At the PET-OMat-S (machine-learned potential) level, hexagonal RbGe2AsBr2 (P-6m2, No. 187) (remark: without LO-TO splitting) shows a highest Γ-point phonon frequency of 205 cm⁻¹.

According to PBEsol, tetragonal Ba2GaTaO6 (P4/mmm, No. 123) (-1.2% biaxial strain in the (100) plane) (remark: without LO-TO splitting) has a highest Γ-point phonon frequency of 733 cm⁻¹.

At the MACE-MPA-0 (machine-learned potential) level, trigonal MgCd2SnO4 (P3m1, No. 156) (remark: without LO-TO splitting) shows a highest Γ-point phonon frequency of 513 cm⁻¹.

At the PBEsol level, CuAu-type Ga0.5In0.5P (remark: without LO-TO splitting) shows a highest Γ-point phonon frequency of 337 cm⁻¹. In experiments on Ga0.5In0.5P (alloy, F-43m), the highest zone-centre phonon is 372 cm⁻¹ (infrared transmission).

At the MACE-MPA-0 (machine-learned potential) level, trigonal MgCdZn4O6 (P3m1, No. 156) (remark: without LO-TO splitting) shows a highest Γ-point phonon frequency of 557 cm⁻¹.

According to PBE, tetragonal TaTe4 (P4/mcc, No. 124) (remark: without LO-TO splitting) has a highest Γ-point phonon frequency of 174 cm⁻¹.

According to PBE, MgCu2-type ZrW2 (-1.2% biaxial strain in the (001) plane) (remark: without LO-TO splitting) has a highest Γ-point phonon frequency of 262 cm⁻¹.

At the PBE level, wurtzite ZnO (P63mc) (+1.8% shear strain between [0001] and [11-20]) (remark: without LO-TO splitting) shows a highest Γ-point phonon frequency of 511 cm⁻¹. When unstrained ZnO (P63mc) is measured, the highest zone-centre phonon is 551.7 cm⁻¹ (single crystal, 10 K, inelastic neutron scattering).

According to PBEsol, tetragonal ZnSnSb2 (I-42d, No. 122) (at 4 GPa) (remark: without LO-TO splitting) has a highest Γ-point phonon frequency of 232 cm⁻¹.

According to MACE-MPA-0 (machine-learned potential), monoclinic CdMn5S6 (C2/m, No. 12) (remark: not the ground state; without LO-TO splitting) has a highest Γ-point phonon frequency of 265 cm⁻¹.

At the rev-vdW-DF2 level, 2H-WTe2 (P63/mmc, No. 194) (remark: without LO-TO splitting) shows a highest Γ-point phonon frequency of 239 cm⁻¹.

According to PBE, rhombohedral AgLuO2 (R-3m, No. 166) (remark: without LO-TO splitting) has a highest Γ-point phonon frequency of 466 cm⁻¹.

According to PBEsol, tetragonal CdCuO2 (P4/mmm, No. 123) (remark: without LO-TO splitting) has a highest Γ-point phonon frequency of 499 cm⁻¹.

At the LDA level, α-YAl3 (remark: without LO-TO splitting) shows a highest Γ-point phonon frequency of 340 cm⁻¹.

At the SevenNet-0 (machine-learned potential) level, delafossite YCuO2 (R-3m, No. 166) (+1% uniaxial strain along [0001], other dimensions held) (remark: without LO-TO splitting) shows a highest Γ-point phonon frequency of 672 cm⁻¹.

At the PET-MAD-S 1.6 (machine-learned potential) level, In2GaAs2Sb (I4mm) (remark: without LO-TO splitting) shows a highest Γ-point phonon frequency of 178 cm⁻¹.